Task: estimate the DFT (r2SCAN) result for Ga₃N₂₀O₅₆W (P1).
Answer: calculated lowest direct bandgap 0.30 eV

Task: estimate the hybrid DFT (HSE06) result for F₄₄MoPa₄Sr₇ (P1).
Answer: calculated lowest direct bandgap 3.50 eV

Task: estimate the DFT-PBEsol result for wurtzite-derived GeMgN₂.
Answer: calculated lowest direct bandgap 2.74 eV
Experimentally, GeMgN2 (Pna21) has a band gap of 4.28 eV (film, optical transmittance).

Task: estimate the hybrid DFT (HSE06) result for BeCu₂SiTe₄ (I4̄2m).
Answer: calculated lowest direct bandgap 1.06 eV and calculated energy gap including spin-orbit interaction 0.60 eV

Q: What does hybrid DFT (HSE06) give for BaTe₃Zr (Pnma)?
A: The calculated lowest direct bandgap is 0.35 eV and the calculated energy gap including spin-orbit interaction is 0.20 eV.

Q: What does hybrid DFT (HSE06) give for MoO₅Y₂ (Pnma)?
A: The calculated lowest direct bandgap is 2.77 eV, the calculated energy gap including spin-orbit interaction is 2.60 eV, the density is 6.55 g cm⁻³ and the formation energy ΔEcp relative to the most competing phases is 102 meV/atom.

Task: estimate the hybrid DFT (HSE06) result for Pb3SiO5 (P21).
Answer: calculated lowest direct bandgap 3.23 eV and calculated energy gap including spin-orbit interaction 2.98 eV

Q: What does DFT (r2SCAN) give for monoclinic Ba₂O₄Ti?
A: The calculated lowest direct bandgap is 4.92 eV.

Task: estimate the hybrid DFT (HSE06) result for ZnIn2Te4 (I-4).
Answer: calculated lowest direct bandgap 1.69 eV and calculated energy gap including spin-orbit interaction 1.38 eV
As measured, it has a smallest direct gap of 1.87 eV (reflectivity) and a band gap of 1.4 eV (roughly, a direct gap, at an unstated temperature, by optical absorption).

Q: What does hybrid DFT (HSE06) give for Cd4ZnO5 (R3m)?
A: The calculated lowest direct bandgap is 1.10 eV, the calculated energy gap including spin-orbit interaction is 1.09 eV, the density is 6.41 g cm⁻³ and the formation energy ΔEcp relative to the most competing phases is 60 meV/atom.
Experimentally, Cd0.8Zn0.2O (alloy, Fm-3m) has an optical gap of 2.52 eV (film, Optical gap).

Q: What does hybrid DFT (HSE06) give for AlCl3 (C2/m)?
A: The calculated lowest direct bandgap is 6.67 eV.

Task: estimate the hybrid DFT (HSE06) result for CuInSe₄Sn (I4̄).
Answer: calculated lowest direct bandgap 1.31 eV